DFT results

monoclinic ordered Sn0.5Ge0.25Si0.25O2 (C2, No. 5) by WC -> computed largest spacing between adjacent energy levels near the Fermi level 2.678 eV, computed E_gap (HOMO-LUMO) 2.678 eV
4H-SnS2, N_{S} defect (site 1 of 2), 1 in 16 by HSE (remark: doubtful) -> computed largest spacing between adjacent energy levels near the Fermi level 1.536 eV [lab value: undoped SnS2 (4-layer polytype, P63mc): band gap = 2.22 eV (optical absorption)]
monoclinic ordered Sn0.5GeSi1.5N4 (Pm, No. 6), C_{N} defect (site 2 of 8), 12.5% C by GGA-PBEsol (remark: doubtful) -> computed largest spacing between adjacent energy levels near the Fermi level 0.760 eV
hexagonal InGa2P3 (P63mc, No. 186), V_{In}^× defect, 36-atom cell by GGA-PBEsol -> computed largest spacing between adjacent energy levels near the Fermi level 0.252 eV, computed E_gap (HOMO-LUMO) 0.000 eV
monoclinic Sn2SiS4 (P21/c, No. 14) by r2SCAN+rVV10 -> computed largest spacing between adjacent energy levels near the Fermi level 2.056 eV, computed E_gap (HOMO-LUMO) 2.056 eV [lab value: band gap = 2.0 eV (monoclinic)]
LuScB2O6 (R-3), Ti substituting for Lu, 1 in 4 by HSE (remark: doubtful) -> computed largest spacing between adjacent energy levels near the Fermi level 3.094 eV
BiSbTe3, Pb substituting for Sb in a sheet, under +3% of biaxial strain in its plane, 25% Pb by HSE -> computed largest spacing between adjacent energy levels near the Fermi level 0.766 eV, computed E_gap (HOMO-LUMO) 0.000 eV
InGa3N4 (P3m1), neutral Ga vacancy (site 2 of 3), 32-atom cell by HSE -> computed largest spacing between adjacent energy levels near the Fermi level 1.345 eV, computed E_gap (HOMO-LUMO) 0.000 eV, total magnetization of the cell 2.999 μ_B, highest spin magnetic moment among all atomic sites 0.529 μ_B [lab value: InGa3N4 (alloy, P63mc): band gap = 2.55 eV (film, 105 nm, 295 K, optical transmission)]
trigonal B2NP (P3m1, No. 156), V_{B}^× defect (3-fold site), 36-atom cell by GFN1-xTB (tight binding) -> computed largest spacing between adjacent energy levels near the Fermi level 0.321 eV, computed E_gap (HOMO-LUMO) 0.000 eV
tetragonal ordered AlP0.75As0.25 (P-4m2, No. 115), Ge_{Al} defect (next to 2 As and 2 P), under +1.5% of biaxial strain in the (001) plane, 25% Ge by AM05 -> computed largest spacing between adjacent energy levels near the Fermi level 0.832 eV, computed E_gap (HOMO-LUMO) 0.000 eV
trigonal Pt2TlS3 (P-3m1, No. 164), Cd_{Tl} defect, 1 in 6 by HSE -> computed largest spacing between adjacent energy levels near the Fermi level 0.587 eV, computed E_gap (HOMO-LUMO) 0.395 eV, total magnetization of the cell 1 μ_B, highest spin magnetic moment among all atomic sites 0.159 μ_B
tetragonal ordered Cd0.5Hg0.5Te (P-4m2, No. 115), Li_{Cd} defect, 1 in 8 by r²SCAN -> computed largest spacing between adjacent energy levels near the Fermi level 0.478 eV, computed E_gap (HOMO-LUMO) 0.000 eV